## Rh6BiSbAs3 in P-6m2
GGA-PBE results
density: 10.58 g/cm³
energy above competing phases: 47 meV/atom
cohesive energy: 4.79 eV/atom
states at Fermi level: 0.44 per eV per atom

## titanium diphosphide in P4/nmm
GGA-PBEsol results
rise of pressure for each kelvin at fixed volume and 300 K by PBEsol: 4.25 MPa/K

## Sr2GaNbO6 in I4/m
DD-r2SCANH with spin-orbit coupling results
excess of the least direct gap over the band gap by DD-r2SCANH: 0.00 eV

## LiZrTeSe in P3m1
HSE06 results
volume: 22.2 Å³ per atom

## Tl2ICl in Fm-3m
r2SCAN+rVV10 results
calculated band gap: 1.91 eV

## Ti2PNCl2 in P-3m1
optB86b-vdW results
magnetic moment: 0.00 μB per atom

## Sr2Rh3As in R-3m
GGA-PBE results
formation energy: -0.51 eV per atom

## SrAgBi in P63/mmc
r2SCAN+rVV10 results
volume: 29.5 Å³ per atom
observed: volume 29.10 Å³/atom (diffraction)